SevenNet-l3i5 (machine-learned potential) predicts that PbTiSr₂O₆ (P4/mmm, #123) has an elastic stiffness coefficient c44 of 63.00 GPa. PET-OMat-S (machine-learned potential) gives Hg₅S₂Se₂Te (R3m, #160) an elastic stiffness coefficient c44 of 13.47 GPa. PET-OMAD-S (machine-learned potential) predicts that NbAs (I41md) has an elastic stiffness coefficient c44 of 75.83 GPa, a νH of 0.291, a polycrystalline longitudinal sound velocity of 5.612 km s⁻¹, a shear sound speed (polycrystalline) of 3.046 km s⁻¹ and a θD from the mean sound velocity of 391.9 K. When NbAs (I41md) is measured, the Debye temperature is 450 K (Weyl semimetal phase, single crystal, calorimetric, thermal relaxation calorimetry). SevenNet-l3i5 (machine-learned potential) gives Al₂AgCo₂ (I4/mmm, #139) (remark: doubtful: it relaxed to a cell whose proportions differ from the given one's by over 8%) an elastic stiffness coefficient c44 of 40.40 GPa, a νH of 0.371, a polycrystalline longitudinal sound velocity of 5.463 km s⁻¹, a shear sound speed (polycrystalline) of 2.475 km s⁻¹ and a θD from the mean sound velocity of 348.8 K. PET-MAD-S 1.6+D3(BJ) (machine-learned potential) predicts that PtCdH₆ (R3̄m, #166) has an elastic stiffness coefficient c44 of 7.99 GPa and a νH of 0.243. PET-OMat-S (machine-learned potential) predicts that RuCoNi (I4mm) has an elastic stiffness coefficient c44 of 161.2 GPa, a νH of 0.252, a polycrystalline longitudinal sound velocity of 5.721 km s⁻¹, a shear sound speed (polycrystalline) of 3.295 km s⁻¹ and a θD from the mean sound velocity of 478.8 K. PET-MAD-S 1.6 (machine-learned potential) predicts that ScInN2 (R-3m) has an elastic stiffness coefficient c44 of 106.4 GPa, a νH of 0.241, a polycrystalline longitudinal sound velocity of 7.457 km s⁻¹, a shear sound speed (polycrystalline) of 4.357 km s⁻¹ and a θD from the mean sound velocity of 630.2 K. DFT-PBE gives fluorite-type In₂Au an elastic stiffness coefficient c44 of 17.56 GPa, a νH of 0.365, a polycrystalline longitudinal sound velocity of 2.896 km s⁻¹, a shear sound speed (polycrystalline) of 1.336 km s⁻¹ and a θD from the mean sound velocity of 152.9 K. Experimentally, In2Au (Fm-3m) has a Debye temperature of 187 K (CaF2 type, calorimetric, extrapolated to 0 K). PET-OMat-S (machine-learned potential) gives HfMo2WN2 (P4mm) an elastic stiffness coefficient c44 of 121.7 GPa, a νH of 0.288, a polycrystalline longitudinal sound velocity of 5.986 km s⁻¹, a shear sound speed (polycrystalline) of 3.267 km s⁻¹ and a θD from the mean sound velocity of 465.8 K. PET-OMat-S (machine-learned potential) gives TaTiW5Mo (R3m) an elastic stiffness coefficient c44 of 91.12 GPa, a νH of 0.348, a polycrystalline longitudinal sound velocity of 4.772 km s⁻¹, a shear sound speed (polycrystalline) of 2.301 km s⁻¹ and a θD from the mean sound velocity of 303.8 K. PET-OMat-S (machine-learned potential) gives TaAlC₂ (P3m1, #156) an elastic stiffness coefficient c44 of 85.27 GPa. SevenNet-0 (machine-learned potential) predicts that LaSH (P4/nmm) has an elastic stiffness coefficient c44 of 35.61 GPa, a νH of 0.312, a polycrystalline longitudinal sound velocity of 4.979 km s⁻¹, a shear sound speed (polycrystalline) of 2.604 km s⁻¹ and a θD from the mean sound velocity of 328.8 K.